First-principles data

| formula | symmetry | functional | remark | formation energy [eV per atom] | expt. |
|---|---|---|---|---|---|
| CdS₄Tm₂ thiospinel | - | B3LYP | - | -1.97 | - |
| tetragonal Ge₃V₅ | I4/mcm | DFT (r2SCAN) | - | -0.41 | formation enthalpy = -331.8 kJ/mol, or -0.4299 eV/atom (tetragonal, 298 K) |
| cuprostibite (Cu₂Sb) | - | PBE0 | - | -0.05 | formation enthalpy = -12.6 kJ/mol, or -0.0435 eV/atom (γ) |
| DyNiSb | F-43m | DFT-PBE | - | -0.91 | - |
| shcherbinaite (O₅V₂) | - | vdW-DF-cx | - | -2.35 | formation enthalpy = -1551.3 kJ/mol (298 K) |
| cubic B₆Si | Pm-3m | vdW-DF2 | - | 0.37 | B6Si (phase not stated): formation enthalpy = -122 kJ/mol |
| MgO | - | PBE0 | - | -2.81 | formation enthalpy = -601.6 kJ/mol (298 K, microcrystal) |
| Cs2SnP2Se6 | P21/c | vdW-DF-cx | - | -0.60 | - |
| monoclinic Ga2S3 | Cc | SCAN | - | -0.77 | formation enthalpy = -122.8 kcal/mol (298 K) |
| anti-CdI2-type CTa₂ | - | DFT-PBE | - | -0.61 | formation enthalpy = -200 kJ/mol (give or take 0.033, derived from data at 1,740 to 1,900 K, at 298 K, from equilibrium pressures of CO) |
| cyanospinel C₄HgK₂N₄ | - | SCAN | - | 0.00 | formation enthalpy = -32.2 kJ/mol, or -0.0303 eV/atom |
| orthorhombic LaO₃Sc | - | LAK | - | -3.83 | - |
| tetragonal Nd₁₀OSe₁₄ | I4₁/acd | PBE+D3 | - | -2.04 | - |
| Tl3PS4 | Pnma | B3LYP | it relaxed far from the starting structure | -0.54 | - |
| monoclinic H₃O₄P | P2₁/c | r2SCAN+D3 | - | -1.63 | formation enthalpy = -1.657 eV/atom (single crystal, 298.15 K, relative to white phosphorus) |
| orthorhombic ClO₃PbV | Pnma | r2SCAN, corrected for spin-orbit coupling | - | -2.03 | - |
| orthorhombic Al₂Fe₃Si₄ | Cmcm | DFT (r2SCAN) | - | -0.25 | - |
| CeCo3B2 | P6/mmm | DFT (r2SCAN) | - | -0.39 | - |
| LuNi | Pnma | rVV10 | - | -0.51 | formation enthalpy = -95 kJ/mol (give or take 0.023, by high-temperature direct synthesis calorimetry) |
| double perovskite CaO₆Sr₂W | P2₁/c | revTPSS | - | -2.83 | - |
| rock-salt HfC | Fm-3m | vdW-DF2 | - | -0.85 | formation enthalpy = -226 kJ/mol (298 K) |
| uvarovite (Ca₃Cr₂O₁₂Si₃) | - | PBE+U | - | -3.09 | formation enthalpy = -6034.6 kJ/mol (uvarovite, 298 K) |
| tetragonal Fe₃P | I-4 | HSE06+D3 | - | -0.29 | formation enthalpy = -39 kcal/mol (298 K) |
| monticellite (CaMgO₄Si) | Pnma | vdW-DF3-opt2 | - | -3.15 | formation enthalpy = -2263.1 kJ/mol, or -3.3508 eV/atom (monticellite, 298 K) |